First-principles data

Within r²SCAN+D4, CuGe16F31 (P1) is found to have a V/N of 15.9 Å^3/atom. The (010) surface of Ba6ZnSnO2 (Pmma) was studied in RPBE, where its ΔE_N (RPBE) equals -0.89 eV. Within the study of a defect (r²SCAN+rVV10, against HSE06's band edges), a hydrogen interstitial defect (H_i) in CsAs2Se3 (Pnma) is found to have a H⁺ interstitial formation energy at the valence band edge of 0.43 eV and a ΔHf of the defect at EF = E_VBM + Eg/2 in its most favorable growth limit of 1.24 eV. Within HSEsol, Mg16Cd7SnSe8S16 (Pm) (anion: S) is found to have an energy change on hydrolysis to give H2S of -0.24 eV per H₂O. Within DFT-r2SCAN, LiAgZn4Al2O8 (Pc) is found to have a bulk elastic modulus of 126 GPa. Li3B13N14 (Pm) was studied in DFT-HSE06, where its calculated smallest valence-to-conduction band separation at the same k-point equals 1.34 eV. Ag7ZnMnGa7O8S8 (P1) was studied in DFT-r2SCAN, where its largest atomic magnetic moment equals 4.21 μB, its magnetization equals 0.00 T and its energy of the lowest non-ferromagnetic order relative to the ferromagnetic state equals -2 meV per magnetic atom. Within DFT-r2SCAN, LaOs2GeSi (I4mm) is found to have an enthalpy of formation of -0.62 eV per atom. Within r²SCAN+rVV10, rock salt CaTe is found to have a bulk elastic modulus of 42 GPa. Measurements on it find a bulk modulus of 41.8 GPa (high-pressure X-ray diffraction). Ba2HfTaO6 (P-3m1) was studied in DFT-r2SCAN, where its bulk elastic modulus equals 183 GPa. a (102)-oriented Cd2GeSiP4 surface (I-4) was studied in DFT-r2SCAN, where its specific surface energy equals 0.79 J m⁻². a (010)-oriented Tl13Sb5O2 surface (P2/c) was studied in DFT-r2SCAN, where its ΔE_ads of undissociated H2O at the r²SCAN level equals -0.23 eV. Within DFT-r2SCAN, Ga5Al(BO3)6 (P-3) is found to have a V/N of 8.5 Å^3/atom. W3SbSe5 (Pm) was studied in r²SCAN+rVV10 (remark: the magnetic order is undecided), where its total magnetic moment per atom equals 0.02 Bohr magnetons per atom. Within r²SCAN+rVV10, AgSn4Se5 (I4/m) is found to have a V/N of 25.1 Å^3/atom. Within DFT-r2SCAN, Al3Cr4TiO12 (R-3) is found to have a theoretical density of 4.70 g/cm^3, a formation energy with respect to competing phases of 42 meV per atom and an E_coh of 5.99 eV per atom.